formula & symmetry & functional & V/N [Å³/atom] & lab value \\
\hline
AgCu2AsS4 & I-4 & hybrid DFT (HSE06) & 19.9 & - \\
SrSi & No. 142 & DFT (r2SCAN) & 28.0 & SrSi (Cmcm): volume = 27.64 Å³/atom (diffraction) \\
Ag₂S₃ & No. 43 & r2SCAN+rVV10 & 22.3 & - \\
Mg25SnSe27 & I4mm & r2SCAN+rVV10 & 20.8 & - \\
ScAl₃C₃ & No. 194 & hybrid DFT (HSE06) & 11.5 & volume = 11.68 Å³/atom (diffraction) \\
Ba₄P₂S & No. 122 & DFT (r2SCAN) & 33.1 & - \\
Ra₆AgS₅ & No. 11 & r2SCAN+rVV10 & 37.0 & - \\
Bi₁₂Se₁₉ & No. 11 & r2SCAN+rVV10 & 29.6 & - \\
CoPt₂ & No. 12 & DFT (r2SCAN) & 14.1 & - \\
GeO₂ & No. 60 & hybrid DFT (HSE06) & 9.2 & GeO2 (P42/mnm): volume = 9.21 Å³/atom (diffraction) \\
Li4(BH4)(NH2)3 & I213 & hybrid DFT (HSE06) & 8.2 & volume = 8.46 Å³/atom (293 K, diffraction) \\
CdZn₂Sn₃N₆ & No. 33 & r2SCAN+rVV10 & 14.0 & - \\